Cu$_{2}$MgIn$_{2}$S$_{5}$ [C222$_{1}$, #20], $\mathrm{V_{Cu}}^{×}$, Cu-rich
functional: r2SCAN meta-GGA
defect formation energy: 0.81 eV

CoSi$_{4}$ [I4/mmm, #139], $\mathrm{O_{i}}$
functional: r2SCAN meta-GGA
volume that one added O atom takes up: 15.6 Å³
change of the cell's net moment with one O atom added: 0.00 μB

IrCu3 [Pnma], (010) surface
functional: RPBE
adsorption energy of S by RPBE: -1.375 eV

Ba$_{2}$Pd$_{5}$Sn$_{3}$ [Ibam, #72], (010) slab
functional: the study of adsorption in HSE06+D4 (starting from r²SCAN's structures)
adsorption energy of H by HSE06+D4: -0.51 eV
adsorption energy of CO by HSE06+D4: -1.40 eV
adsorption energy of H less that of CO by HSE06+D4: 0.89 eV

CuPt-ordered In$_{0.5}$Ga$_{0.5}$P, carriers: electrons
functional: HSE06 with spin-orbit coupling where it matters, over all directions
mean electron mass: 0.13 m_e
experiment: In0.5Ga0.5P (partially ordered, R3m): electron mass 0.08 m_e (film, from linear shift of interface free-electron to acceptor line in GaAs/In0.5Ga0.5P heterostructure, magneto-photoluminescence)

Gd$_{2}$Ru$_{2}$In [Immm, #71]
functional: r2SCAN meta-GGA
energy of formation: -0.38 eV/atom

Li$_{2}$SnSe$_{3}$ [Cc, #9]
functional: r²SCAN+rVV10
density: 4.05 g/cm³
energy above competing phases: -7 meV/atom
cohesive energy: 3.42 eV/atom
experiment: Li2SnSe3 (monoclinic): density 4.078 g/cm³ (single crystal, calculated from X-ray cell)

Cd$_{2}$P$_{2}$O$_{7}$ [P-1, #2]
functional: r²SCAN+rVV10
energy of formation: -2.17 eV/atom

La$_{3}$Cu$_{28}$SiO$_{48}$ [P1, #1]
functional: r²SCAN+U
volume: 9.7 Å³/atom

KSbO$_{3}$ [Fd-3m, #227], (100) slab
functional: HSE06, as a correction to r²SCAN+rVV10
ionisation energy by HSE06: 8.09 eV
electron affinity by HSE06 at the most stable face: 4.88 eV

Ca$_{2}$MgO$_{3}$ [P-3m1, #164]
functional: an estimate of Ce³⁺'s light (r²SCAN+U ΔSCF and a learned potential's force constants)
estimated Stokes shift of Ce³⁺: 0.28 eV
estimated width of each of Ce³⁺'s two emission bands at 300 K: 223 meV

Ta$_{2}$NiRh$_{5}$ [Pbam, #55], compare: elements
functional: DFT (PBEsol)
volume in PBEsol: 13.88 Å³ per atom
formation energy in PBEsol: -0.582 eV per atom

ZrAl$_{4}$C$_{4}$ [P-3m1, #164], $\mathrm{Be_{i}}$
functional: r2SCAN meta-GGA
binding energy of one added Be atom: 0.99 eV
volume that one added Be atom takes up: 2.6 Å³
change of the cell's net moment with one Be atom added: 0.00 μB

Ag$_{16}$ScIn$_{7}$Al$_{8}$Se$_{32}$ [I-4, #82]
functional: HSEsol
calculated band gap with spin-orbit coupling: 1.59 eV
density: 5.40 g/cm³
energy above competing phases: 11 meV/atom

HfNi$_{2}$Si$_{3}$ [I4/mmm, #139], (112) slab, no spin
functional: r2SCAN meta-GGA
work function: 4.38 eV

YBiO$_{3}$ [R3c, #161]
functional: r2SCAN meta-GGA
bulk modulus: 48 GPa